formula, symmetry, case, method, remark, result, measured
LiNOTi, "Pmmn, orthorhombic", -, HSE06, -, theoretical energy band gap 2.2 eV, -
Ir₃Zn, "I4/mmm, tetragonal", -, PET-OMat-S (machine-learned potential), -, cell volume per atom 14 Å³/atom, -
BaMnSbSn, "Cmcm, orthorhombic", -, LDA, doubtful: the result may owe much to the strain of another method's geometry, density of states within about 0.2 eV of the Fermi energy 0.833 states/eV per atom; spin polarisation in the vicinity of the Fermi level -37.06 %; maximum spin magnetic moment on a single atom 3.467 Bohr magnetons, -
AuCoK₂O₄, "Pm, monoclinic", -, LDA, -, net magnetic moment μ 0.0 μB per atom, -
AsBa₂LuO₆, "Fm3̄m, cubic", -, r2SCAN0, -, theoretical smallest valence-to-conduction band gap at the same k-point 6.161 eV, -
LaScCu2O4, P-3m1, -, HSE06, -, theoretical energy band gap 3.6 eV, -
FeSi-type ruthenium monosilicide, "P2₁3, cubic", +0.5% uniaxial strain along [110], r2SCAN, -, lowest zone-center optical phonon frequency (negative if imaginary) 165.6 cm-1, -
CuGe2As3, Imm2, -, PBEsol+D3(BJ), -, density of states within about 0.2 eV of the Fermi energy 0.119 states/eV per atom, -
Cd₃Se₇Zn₄, "R3m, rhombohedral", -2% biaxial strain in the (0001) plane, r2SCAN+D4, -, strain energy E_s 6.695 meV per atom; average in-plane stress (tensile positive) -2.196 GPa, -
CdHgTe₆Zn₄, "P3m1, trigonal", -, Stillinger-Weber (force field), -, elastic stiffness constant C44 16.00 GPa; Hill-averaged Poisson ratio 0.327; polycrystalline P-wave velocity 3.496 km s⁻¹; isotropic aggregate V_S 1.774 km s⁻¹; Θ_D (elastic) 190.3 K, -
SiGe3C6, Cm, -, r2SCAN, doubtful: the cell and its end members may not have kept one structure, excess enthalpy over a mechanical mixture of C2/m Si₂C₃ and C2/m Ge₂C₃ 2.851 meV per atom, -
ordered CsLaZn₀.₅Cd₀.₅Te₃, "Amm2, orthorhombic", -, r2SCAN-L, doubtful: it includes the strain energy of another functional's geometry, excess enthalpy over a mechanical mixture of Cmcm CsLaCdTe₃ and Cmcm CsLaZnTe₃ 0.617 meV per atom, -
potassium nitrite, "C2, monoclinic", -, HSE06, doubtful, hole effective mass (harmonic mean over directions) 5.938 m0, -
Cu2SiO4, I-42d, +0.8% biaxial strain in the (001) plane, r2SCAN, -, density of states within about 0.4 eV of the Fermi energy 0.406 states/eV per atom; spin polarisation in the vicinity of the Fermi level -79.24 %; maximum spin magnetic moment on a single atom 0.703 Bohr magnetons; strain energy E_s 0.405 meV per atom; average in-plane stress (tensile positive) 0.577 GPa, -
BaCdSr₂Te₄, "Cmmm, orthorhombic", -, PET-OMat-S (machine-learned potential), without LO-TO splitting, maximum zone-center phonon frequency (no LO-TO splitting) 137 cm-1, -
Br₃ClCs₂F₂Se, "Fmm2, orthorhombic", -, HSE06, -, theoretical energy band gap 2.8 eV, -
ordered AlP₀.₂₅As₀.₅Sb₀.₂₅, "P4̄m2, tetragonal", -, PET-OMAD-S (machine-learned potential), -, "elastic stiffness constant C44 44.99 GPa; Hill-averaged Poisson ratio 0.278; hardness (Vickers, empirical estimate) 5.120 GPa; polycrystalline P-wave velocity 5.536 km s⁻¹; isotropic aggregate V_S 3.068 km s⁻¹; Θ_D (elastic) 354.5 K", -
As₄Mg₂Sr₃, "C2/m, monoclinic", -, rev-vdW-DF2, -, cell volume per atom 27 Å³/atom, -
As₅B₂Ga₂In, "R3m, rhombohedral", -, r2SCAN, -, formation energy from the elements 0.0 eV atom⁻¹, -
CdInGaSe2Te2, C2, at 3 GPa, PBEsol, -, theoretical smallest valence-to-conduction band gap at the same k-point 0.936 eV, -
RbIn2, Imma, -, WC, -, density of states within about 0.2 eV of the Fermi energy 0.671 states/eV per atom, -
Cu2CdGeSe4, I-4, on the lattice of Cu2ZnGeSe4, B1WC, -, theoretical smallest valence-to-conduction band gap at the same k-point 1.098 eV, "unstrained Cu2CdGeSe4 (α, stannite type, I-42m): band gap 1.2 eV"
CuLuSi, "P6₃mc, hexagonal", -, r2SCAN, -, density of states within about 0.2 eV of the Fermi energy 0.188 states/eV per atom, -
B-tantala, -, -1% biaxial strain in the (001) plane, r2SCAN, -, cell volume per atom 12 Å³/atom, unstrained Ta2O5 (Pmmm): volume 12.73 Å³/atom (diffraction)
Ca₄Nb₂O₉, "P6₃/m, hexagonal", -, SevenNet-l3i5+D3(BJ) (machine-learned potential), -, elastic stiffness constant C44 42.13 GPa; Hill-averaged Poisson ratio 0.304; polycrystalline P-wave velocity 6.532 km s⁻¹; isotropic aggregate V_S 3.464 km s⁻¹; Θ_D (elastic) 478.1 K, -
CGa₂Ti₆, "P4/mmm, tetragonal", -, r2SCAN, -, cell volume per atom 15 Å³/atom, -
Ga₂NP, "R3m, rhombohedral", "+3% biaxial strain in the (0001) plane, other dimensions held", SevenNet-0 (machine-learned potential), without LO-TO splitting, maximum zone-center phonon frequency (no LO-TO splitting) 479 cm-1, -
Al₆Si₅, "R3̄c, rhombohedral", -1.6% biaxial strain in the (0001) plane, MS-B86bl, -, strain energy E_s 5.232 meV per atom; average in-plane stress (tensile positive) -2.724 GPa, -
In2Ga3P3O3, Pmm2, -, PBEsol, -, lowest zone-center optical phonon frequency (negative if imaginary) -33.59 cm-1, -
K₂RbS₄W, "I4̄2m, tetragonal", -, PBEsol, -, density of states within about 0.4 eV of the Fermi energy 0.530 states/eV per atom; Γ-point frequency of the computational cell's topmost phonon branch 426.8 cm-1, -
GaNbNi₄, "C2/m, monoclinic", +2% biaxial strain in the (010) plane, SevenNet-0 (machine-learned potential), -, strain energy E_s 3.016 meV per atom; average in-plane stress (tensile positive) 1.843 GPa, -
Hg3ZnSTe3, R3m, -1.2% biaxial strain in the (11-20) plane, HISS, -, cell volume per atom 30 Å³/atom, -